1. LiMnTe<sub>2</sub> [I-42d]: r2SCAN calculated density 4.32 g cm⁻³, energy relative to competing phases 134 meV per atom, E<sub>coh</sub> 2.95 eV per atom, density of states at the Fermi level 0.40 per eV per atom
2. LuIrIn<sub>5</sub> [P4/mmm]: PBE, from the elastic constants compressional wave speed in the polycrystal 3.41 km s⁻¹, S-wave velocity V<sub>S</sub> of the polycrystalline aggregate 1.74 km s⁻¹, Debye temperature θ<sub>D</sub> calculated from elastic constants 203 K
3. cesium tetraiodogallate (CsGaI<sub>4</sub>) [P4<sub>2</sub>/nmc]: rev-vdW-DF2 formation enthalpy -0.86 eV per atom
4. UPd2Ga3 [P6/mmm]: r2SCAN (remark: the magnetic order is undecided) net spin moment 0.00 μB per atom
5. MgNi<sub>4</sub>O<sub>8</sub> [R-3m]: r²SCAN+U net spin moment 0.00 μB per atom
6. Ca<sub>4</sub>OCl<sub>6</sub> [P6<sub>3</sub>mc]: r2SCAN calculated density 2.66 g cm⁻³, energy relative to competing phases -22 meV per atom, E<sub>coh</sub> 4.57 eV per atom
7. KLaFeO<sub>3</sub>Br [P4/nmm]: r²SCAN+U+rVV10 maximum local magnetic moment 3.58 μ_B, μ<sub>0M</sub> 0.00 T, magnetic energy difference ΔE = E<sub>other</sub> − E<sub>FM</sub> (lowest-energy other order) -94 meV per magnetic atom
8. BaNiH<sub>3</sub> [Pm-3m]: r2SCAN K<sub>0</sub> 74 GPa
9. CrWI<sub>6</sub> [R3]: r²SCAN+rVV10 conduction-band effective mass 2.86 m_0
10. Tl<sub>3</sub>Fe<sub>2</sub>Cl<sub>9</sub> [P-3m1]: PBE+U maximum local magnetic moment 3.86 μ_B, μ<sub>0M</sub> 0.00 T, magnetic energy difference ΔE = E<sub>other</sub> − E<sub>FM</sub> (lowest-energy other order) -82 meV per magnetic atom
11. Rb2K4O3 [C2/m], ion: K, by: vacancy: the learned potential PET-MAD (on structures that it relaxed and DFT didn't) K vacancy migration barrier from a machine-learned potential 0.20 eV
12. As2Te3 [Pnma]: r²SCAN+rVV10 average volume per atom 32.1 A^3/atom [lab value: As2Te3 (C2/m): volume = 28.35 Å³/atom (300 K, diffraction)]
13. Re<sub>3</sub>P [I-42m]: PBE modulus of elasticity in shear 77 GPa, Young modulus 212 GPa
14. La<sub>2</sub>CuTcO<sub>6</sub> [P2<sub>1</sub>/c]: r²SCAN+rVV10 calculated direct band gap 0.85 eV
15. C2SbH7 [Pmn21]: r²SCAN+D4 calculated density 2.07 g cm⁻³, energy relative to competing phases 186 meV per atom
16. Ba<sub>4</sub>MnFe<sub>3</sub>O<sub>12</sub> [Im-3]: PBE average volume per atom 12.5 A^3/atom
17. orthorhombic yttrium orthochromite: PBE+U calculated density 5.59 g cm⁻³ [lab value: density = 5.746 g/cm³ (perovskite, from unit-cell volume)]
18. VBrF<sub>2</sub> [I4<sub>1</sub>/amd]: r²SCAN+U+rVV10 net spin moment 0.50 μB per atom
19. RhPb [P6/mmm]: PBE formation enthalpy -0.07 eV per atom [lab value: formation enthalpy = -33 kJ/mol (high-temperature direct synthesis calorimetry)]
20. Ta2NbBr7 [I4/mmm]: r2SCAN electronic part of the relative permittivity at the r²SCAN level 5.15
21. CaZrTiO5 [Pmn21]: r2SCAN calculated density 4.09 g cm⁻³, energy relative to competing phases 137 meV per atom, E<sub>coh</sub> 6.75 eV per atom
22. SrPdO<sub>3</sub> [Cmcm]: PBE calculated direct band gap 0.57 eV
23. Hf<sub>2</sub>Fe<sub>3</sub>Co<sub>3</sub>B<sub>4</sub> [P6/mmm], spin-unpolarized: r2SCAN formation enthalpy -0.35 eV per atom
24. NaCu3O4 [Pm-3n]: PBE average volume per atom 10.3 A^3/atom